Computed values

Ca3PdAs2 [Pnma, no. 62], start: r²SCAN / G0W0@r2SCAN / minimum over k of E_c(k) − E_v(k) in r2SCAN-based G0W0: 0.73 eV / G₀W₀/r²SCAN gap difference E_g(direct) − E_g(fundamental): 0.01 eV
ordered GaTe0.5Se0.5 [P-6m2, no. 187], start: r²SCAN / G0W0@r2SCAN / minimum over k of E_c(k) − E_v(k) in r2SCAN-based G0W0: 1.24 eV / G₀W₀/r²SCAN gap difference E_g(direct) − E_g(fundamental): 0.00 eV [experiment: GaTe0.5Se0.5 (alloy, monoclinic, C2/m): band gap = 1.8 eV (nanostructure, photoluminescence)]
Ga7Sb(BF4)8 [I-42m, no. 121], start: r²SCAN / G0W0@r2SCAN / minimum over k of E_c(k) − E_v(k) in r2SCAN-based G0W0: 3.88 eV / G₀W₀/r²SCAN gap difference E_g(direct) − E_g(fundamental): 0.03 eV
Cs3BP2 [C2/c, no. 15], start: r²SCAN / G0W0@r2SCAN / minimum over k of E_c(k) − E_v(k) in r2SCAN-based G0W0: 3.13 eV / G₀W₀/r²SCAN gap difference E_g(direct) − E_g(fundamental): 0.10 eV